{"formula": "Bi2Te3-type In2Te3", "sg": "R-3m", "case": "sheet, 1 layer", "xc": "PBE+D4", "electron work function [eV]": 5.31}
{"formula": "rock-salt TaC", "sg": "Fm-3m", "case": "(001) surface, 11.1 Å film", "xc": "PBE", "electron work function [eV]": 3.59, "lab value": "work function = 4.3 eV ((001) face, experiment quoted from Aizawa)"}
{"formula": "(11-20)-oriented BaGa4Sn surface", "sg": "P3m1, No. 156", "case": "9.5-Å-thick slab", "xc": "PBEsol", "electron work function [eV]": 3.35}
{"formula": "(1 0 0)-oriented O4TiV surface", "sg": "P-421m, No. 113", "case": "4.6-Å-thick slab", "xc": "PBEsol", "electron work function [eV]": 5.16}
{"formula": "(1 1 0)-oriented CoMnSn2 surface", "sg": "Fm-3m, No. 225", "case": "6.7-Å-thick slab", "xc": "PBEsol", "remark": "not the ground state", "electron work function [eV]": 4.31}
{"formula": "divanadium nitride (V2N)", "sg": "I41/amd, No. 141", "case": "(1 1 0) surface plane, 7.0-Å-thick slab", "xc": "WC", "electron work function [eV]": 3.62}
{"formula": "(0 1 0)-oriented GeNiPtSi surface", "sg": "P21/m, No. 11", "case": "7.2-Å-thick slab", "xc": "PBE", "electron work function [eV]": 4.71}
{"formula": "(1 0 0)-oriented NiSi2Zr surface", "sg": "Pmn21, No. 31", "case": "3.8-Å-thick slab", "xc": "optB86b-vdW", "electron work function [eV]": 4.52}
{"formula": "(1 0 0)-oriented pyrite-type palladium diselenide surface", "case": "6.2-Å-thick slab", "xc": "PBEsol", "electron work function [eV]": 5.04, "lab value": "PdSe2 (puckered pentagonal layered, Pbca): work function = 4.88 eV (film, 20 layers, Kelvin probe force microscopy)"}
{"formula": "(1 0 0)-oriented C2N3Zr5 surface", "sg": "C2/m, No. 12", "case": "3.6-Å-thick slab", "xc": "r2SCAN", "electron work function [eV]": 2.68}
{"formula": "(1 0 0)-oriented Co2CuNi surface", "sg": "I4/mmm, No. 139", "case": "6.9-Å-thick slab", "xc": "PBE", "electron work function [eV]": 4.65}
{"formula": "WC-type NbN", "sg": "P-6m2", "case": "(11-20) surface, 5.9 Å film", "xc": "PBE", "electron work function [eV]": 3.99, "lab value": "NbN (phase not stated): work function = 3.92 eV"}
{"formula": "diniobium carbide (Nb2C)", "sg": "P-3m1, No. 164", "case": "(11-20) surface plane, 4.7-Å-thick slab", "xc": "LDA", "electron work function [eV]": 3.34}
{"formula": "(0 0 1)-oriented CoGe2Pd surface", "sg": "P21, No. 4", "case": "4.9-Å-thick slab", "xc": "LDA", "electron work function [eV]": 4.82}
{"formula": "ZrCuSiAs", "sg": "P4/nmm", "case": "(100) surface, 5.5 Å film", "xc": "RPBE", "electron work function [eV]": 4.41}
{"formula": "(1 1 1)-oriented AlTb3 surface", "sg": "Pm-3m, No. 221", "case": "5.5-Å-thick slab", "xc": "PBE", "electron work function [eV]": 3.33}